Calculated properties

Crystal & Symmetry & Case & Method & Remark & Result & observed \\
\hline
MgSeO4 & Pnma & substitutional Br impurity at the O site (BrO) (site 3 of 3), 1 of 32 replaced & r2SCAN & - & ΔE_sub 3.6 eV & - \\
LiNbO3-type LiTaO3 & - & - & LC-ωPBE & - & calculated maximum gap around the Fermi energy 10.92 eV; calculated occupied-unoccupied gap 10.92 eV & band gap = 4.8 eV (powder, UV-vis diffuse reflectance) \\
ScAgTiS4 & Imma & Sb substituting for Ti, 1 in 4 & r2SCAN & - & ΔE_sub 3.9 eV & - \\
RuTlOCl4 & C2/m & - & rVV10 & - & volume 22 Å3/atom & - \\
Y2Ni4CuP3 & P-4m2 & neutral Cu-on-Ni antisite (site 3 of 3), 40-atom cell & r2SCAN & - & mean outward NN displacement Δr around the defect 0.025 Å; max. displacement of host atoms 0.084 Å & - \\
BeTlSbCl6 & P3 & two-dimensional (2D) nanosheet, number of layers: 1 & LDA & - & electron effective mass 4.54 m0 & - \\
Ti3TaIn2C2 & P3m1 & - & r2SCAN & - & near-Fermi-level density of states (DOS, window half-width ≈ 0.2 eV) 0.363 states/eV per atom & - \\
beta1-Ni3Si & - & substitutional Na impurity at the Si site (NaSi), 1 of 8 replaced & r2SCAN & doubtful: the cells may be in different spin or electronic states, so their differences needn't come from the stated change & near-Fermi-level density of states (DOS, window half-width ≈ 0.4 eV) 0.618 states/eV per atom & - \\
Al5P3AsSb & R3m & N substituting for As, 1 in 4 & r2SCAN & - & cell parameter a 3.944 Å; lattice parameter c 48.51 Å; mean distance between the dopant and its 4 nearest neighbours 2.026 Å; change in cell volume per atom -3.782 % & - \\
NiAuCu2Zn4 & R-3m & neutral Au vacancy (VAu), supercell size: 32 atoms & PBEsol & - & near-Fermi-level density of states (DOS, window half-width ≈ 0.4 eV) 0.307 states/eV per atom & - \\
TiSi & C2/c & - & r2SCAN & - & volume 15 Å3/atom & - \\
Sr2Ag2ZrS5 & C2/m & (010) surface plane, slab thickness = 7.7 Å & TPSS & - & calculated lowest direct bandgap 2.055 eV & - \\